1. ZrTi3Ag4In4 (space group P-43m): HSE06 calculated energy band gap 0.19 eV
2. Sc3YO (space group Pm-3m), 0.5 GPa: PBEsol+SOC calculated energy band gap 0.00 eV
3. TiVSi (space group P4/nmm), +2% uniaxial strain along [100], other dimensions held: HSEsol calculated energy band gap 0.00 eV
4. Cu2InGaS4 (space group I-4): HSE06 calculated energy band gap 1.71 eV
5. ScPt2Ga4 (space group R-3m): HSE06 calculated energy band gap 0.00 eV
6. CsNa2RhCl6 (space group R-3), at 8 GPa: HSE06 calculated energy band gap 3.62 eV
7. BaCu2GeS4 (space group P3121), +0.8% (0001) biaxial strain: r2SCAN calculated energy band gap 1.42 eV; vs measured: unstrained BaCu2GeS4 (P3121): band gap = 2.47 eV (powder)
8. MgCd2Zn5Se8 (space group P3m1): SCAN0 calculated energy band gap 2.92 eV
9. AgTlSnCl6 (space group P312): DD-r2SCANH calculated energy band gap 4.42 eV
10. Sn2PbGeSe2Te2 (space group Pm), -1.6% biaxial strain in the (001) plane: HISS calculated energy band gap 0.26 eV
11. CdScS2 (space group R-3m): SCAN calculated energy band gap 0.00 eV
12. SrMgZn3 (space group I-4m2): AM05+SOC calculated energy band gap 0.00 eV
13. Sc2HfInC (space group P4/mmm), +0.5% uniaxial strain along [110]: HISS+SOC calculated energy band gap 0.00 eV
14. CaPb2SnTe4 (space group P4/mmm), at the lattice parameters of SrPb2SnTe4: r2SCAN+rVV10 calculated energy band gap 0.98 eV
15. Ta2O5 (tantalum pentoxide) (space group C2/m), 6 GPa: LDA calculated energy band gap 2.03 eV; vs measured: Ta2O5 (phase not stated) at ambient pressure: band gap = 3.9 eV
16. Zn2OS (space group I-42d), -2.4% (100) biaxial strain: BEEF-vdW calculated energy band gap 1.23 eV; vs measured: ZnO0.5S0.5 (alloy): band gap = 2.6 eV (film)
17. Fr6Se2IBr (space group P-6m2), -1% biaxial strain in the (0001) plane: r2SCAN calculated energy band gap 1.81 eV
18. CsTiO6Br (space group P312), at the lattice parameters of CsTiO6I: DSH calculated energy band gap 4.24 eV
19. HgCu4 (space group I4/m): HISS calculated energy band gap 0.00 eV
20. MgRhZn (space group Amm2), +1% biaxial strain in the (100) plane: HSE06 calculated energy band gap 0.00 eV
21. Ag2ZnSiS4 (space group I-4): ωB97X calculated energy band gap 7.53 eV; vs measured: Ag2ZnSiS4 (monoclinic, Pc): band gap = 3.28 eV (direct)
22. LiTaOsSn (space group F-43m): HSE06 calculated energy band gap 1.23 eV
23. ordered Ca4NPTe0.5Se0.5 (space group Amm2): HSE06 calculated energy band gap 1.62 eV
24. Pb2BO3Br (space group P321): DSH calculated energy band gap 5.16 eV; vs measured: band gap = 3.33 eV (UV absorption edge)